Computed values

Task: estimate the DFT-PBE result for CuB6S2 (C2/m) (spin-unpolarized).
Answer: V/N 10.8 Å3/atom

Task: estimate the PBE0 result for RbLiBeF4 (Pna21).
Answer: magnetization M 0.00 μ_B/atom

Task: estimate the DFT-r2SCAN result for Li<sub>3</sub>SiB<sub>2</sub>C<sub>2</sub> (P3m1, no. 156).
Answer: density 2.13 g/cm3, cohesive energy 4.94 eV per atom and density of states at the Fermi level 0.18 per eV per atom

Task: estimate the DFT-r2SCAN result for Ba<sub>4</sub>CrCoAs<sub>4</sub> (P-1, no. 2).
Answer: formation energy from the elements -0.98 eV per atom

Task: estimate the DFT-r2SCAN result for NiCrS<sub>2</sub>Cl (Pnma, no. 62).
Answer: calculated E<sub>gap</sub> 0.51 eV

Q: What does DFT-r2SCAN give for ThOF<sub>2</sub> (Pm, no. 6)?
A: The magnetization M is 0.00 μ_B/atom.

Q: What does DFT-PBE give for Sc<sub>5</sub>MnSi<sub>2</sub> (Cmcm, no. 63)?
A: The largest site-resolved magnetic moment is 2.35 Bohr magnetons, the saturation magnetization is 0.00 T, the absolute spin polarisation at the Fermi level is 0.0 % and the lowest energy among non-FM spin configurations, referenced to FM is -18 meV per magnetic atom.

Task: estimate the DFT-r2SCAN result for Cs<sub>2</sub>Fe<sub>2</sub>O<sub>3</sub>Se (Pnc2, no. 30).
Answer: density 4.65 g/cm3, E<sub>hull</sub> (compound itself excluded from the hull) 12 meV/atom and cohesive energy 4.29 eV per atom

Q: What does DD-r2SCANH give for LiBO2 (P41212)?
A: The calculated E<sub>gap</sub> is 11.89 eV.
In experiments on LiBO2 (P21/c), the optical gap is 7.56 eV (vacuum-UV transmission cutoff).

Q: What does DFT-r2SCAN give for YSb<sub>2</sub>O<sub>4</sub>Cl (P4/mmm, no. 123)?
A: The density is 5.73 g/cm3 and the cohesive energy is 4.94 eV per atom.

Q: What does DFT-PBE give for LuNiAl2 (Cmcm)?
A: The formation energy from the elements is -0.64 eV per atom.

Q: What does DFT-PBE give for TmPdGa2 (Cmcm)?
A: The density is 9.41 g/cm3, the E<sub>hull</sub> (compound itself excluded from the hull) is -42 meV/atom and the density of states at the Fermi level is 0.39 per eV per atom.

Task: estimate the HSE06+D3 result for LaBiS<sub>3</sub> (Pnma, no. 62).
Answer: calculated E<sub>gap</sub> 1.86 eV

Task: estimate the DFT-r2SCAN result for Rb2BaCrSe4 (Fmm2).
Answer: formation energy from the elements -1.31 eV per atom

Task: estimate the DFT-PBEsol result for Li<sub>2</sub>CrO<sub>4</sub> (I-42d, no. 122).
Answer: density 2.66 g/cm3
In experiments on Li2CrO4 (phenacite structure, R-3), the density is 2.426 g/cm³.

Q: What does a study of an altermagnet's splitting in HSE06 (with r2SCAN+U's k-mesh correction) give for orthorhombic perovskite CaCrO<sub>3</sub>?
A: The average altermagnetic spin splitting (HSE06) is 0.014 eV.